DFT results

Heusler NbCo2Al (Fm-3m), +1.5% shear deformation between [001] and [110] | DFT (r2SCAN) | density of electronic states g(E) within roughly 0.2 eV on either side of the Fermi level: 0.211 states/eV per atom | avg. Fermi velocity vF: 4.532 10⁵ m/s | spin polarization around the Fermi energy: 99.97 % | largest local magnetic moment (spin contribution): 1.188 μ_B | total energy per atom referenced to zero strain: 1.236 meV/atom | σ_shear: 2.020 GPa; vs expt.: unstrained NbCo2Al (Fm-3m): ordered moment 0.67 μB (for Co)
ordered Mg0.2Cd0.8Te (I-4m2), biaxial ε∥ = -2%, (001) plane | AM05 | volume per atom: 34.5 Å3/atom
H3BOF4 (P-1), at 3 gigapascals | r2SCAN+D3(BJ) | cell length a: 4.167 Å | c: 6.030 Å | theoretical density: 2.476 g cm⁻³ | nearest-neighbor distance averaged over all atoms: 1.215 Å | min. F–1NN distance: 1.369 Å; vs expt.: H3BOF4 (P-1): a = 4.758, b = 6.047, c = 6.352 Å (on the paper's own axes)
Pt2RhZn (Pmm2) | hybrid DFT (HSE06) (remark: doubtful: it includes the strain energy of another functional's geometry) | ΔEf: -0.28 eV per atom
SeO2 (P42/mbc), -2% biaxial strain in the (001) plane | vdW-DF-cx | calculated lowest direct bandgap: 3.833 eV
ordered BeZnSe0.5S1.5 (Cm) | DFT-PBEsol | calculated energy gap: 2.77 eV
Hf2Cr3Mn (R-3m) | vdW-DF3-opt1 | density of electronic states g(E) within roughly 0.2 eV on either side of the Fermi level: 0.699 states/eV per atom
GaInAsBi (P3m1), cell parameters taken from GaInAsSb | DFT (r2SCAN) | calculated energy gap: 0.00 eV